Calculated properties

According to PBE0@PBE, SiGeN2O (Cm) (superlattice with 2/2 periodicity) has a calculated band gap of 5.85 eV.

According to PBE, Sc2TaNbO8 (Cmmm) (2 + 2 superlattice) has a calculated band gap of 2.22 eV.

At the GLLB-SC level, In2GaAlP4 (Cm) shows a calculated band gap of 2.15 eV. Measurements on Al0.25Ga0.25In0.5P (alloy, F-43m) find a band gap of 2.25 eV (disordered alloy, at direct-indirect crossover composition).

According to WC, BaSrTi2O6 (P4/mmm) (superlattice with 1/1 periodicity) has a calculated band gap of 1.78 eV. Experimentally, Ba0.5Sr0.5TiO3 (alloy, Pm-3m) has an optical gap of 3.05 eV (film, spin-coated at 5500 rpm on Si(100), annealed 850 C, reflectance Tauc plot).

At the HSE06 level, a sheet of Ga2TeSe shows a calculated band gap of 2.06 eV.

At the r2SCAN level, HfCl4 (P2/c) shows a calculated band gap of 4.36 eV.

At the PBEsol level, MgCdTe2 (P-4m2) shows a calculated band gap of 1.42 eV.

According to PBEsol, alpha-FeSO4 (Cmcm) has a calculated band gap of 0.00 eV.

According to mBJ, Cd2MgZnO4 (P-4m2) (superlattice with 1/1 periodicity) has a calculated band gap of 2.10 eV.

According to PW91, Cu2ZnSnS4 (I-4) (remark: doubtful: the gap is so narrow that the bands may be crossed or inverted) has a calculated band gap of 0.11 eV.

At the HSE06@PBE level, a two-dimensional structure of Sb2SeTe2 (2L, parallel, top-layer Te over bottom-layer Sb) shows a calculated band gap of 0.67 eV.

At the PBE0@PBE level, Hf2SnSiO8 (Pc) (superlattice with 2/2 periodicity) shows a calculated band gap of 5.35 eV.

According to SCAN, 4H-Ag (P63/mmc) has a calculated band gap of 0.00 eV. Measurements on Ag (Fm-3m) find a band gap of 0 eV (a metal, no gap).

At the LDA level, TiCuNiAl (P4mm) shows a calculated band gap of 0.00 eV.

According to WC, YNbO4 (P2/c) has a calculated band gap of 3.38 eV. Experiment gives YNbO4 (C2/c) a band gap of 4.1 eV.

At the PBE level, Ba2F2IBr (P4mm) (superlattice with 1/1 periodicity) shows a calculated band gap of 4.38 eV.

According to PBEsol, anatase-type SnO2 has a calculated band gap of 1.49 eV. In experiments on SnO2 (rutile, P42/mnm), the band gap is 3.7 eV.

According to PBEsol, NaAgSe (P4/nmm) (superlattice with 1/1 periodicity) has a calculated band gap of 0.17 eV.

At the TPSS level, ZrN (P63/mmc) shows a calculated band gap of 0.00 eV. In experiments on ZrN (Fm-3m), the band gap is 0 eV (a metal, no gap).

According to LDA+SOC, a sheet of SiSSe (two layers, turned 180°, Se over Se) has a calculated band gap of 0.24 eV.

At the LDA level, galena (PbS) shows a calculated band gap of 0.28 eV. Measurements on it find a band gap of 0.41 eV (powder, diffuse reflectance).

According to PBE0@PBE, AlGaN2 (P3m1) (superlattice with 3/3 periodicity) has a calculated band gap of 4.61 eV.

According to PBE0@PBE, Mg2SnGeO6 (Cm) (superlattice with 1/1 periodicity) has a calculated band gap of 2.75 eV.

At the r2SCAN level, a sheet of PtSe2 (two layers, parallel, Se over Pt) shows a calculated band gap of 0.79 eV.

At the PW91 level, MgTlH3 (Pm-3m) shows a calculated band gap of 0.91 eV.

At the HSE06@PBE level, H2Cd2O2BrCl (P3m1) (superlattice with 1/1 periodicity) shows a calculated band gap of 2.82 eV.

According to r2SCAN, CaF2-type NiSi2 has a calculated band gap of 0.00 eV.

At the PBEsol level, Ta2HfNbV2C4 (Pm) (superlattice with 1/1 periodicity) shows a calculated band gap of 0.00 eV.

According to r2SCAN, Cs2V2I3Br3 (P-6m2) (1 + 1 superlattice) has a calculated band gap of 1.69 eV.

At the HSE06 level, a sheet of BiSbSeTe2 (two layers, parallel, Te over Te) shows a calculated band gap of 0.88 eV.

According to WC, Si-I has a calculated band gap of 0.58 eV. Experiment gives it a band gap of 1.14 eV (diamond, 298 K).

At the GFN1-xTB (tight binding) level, a two-dimensional structure of GeC (2L, θ = 180°, C-over-hollow registry) shows a calculated band gap of 2.07 eV.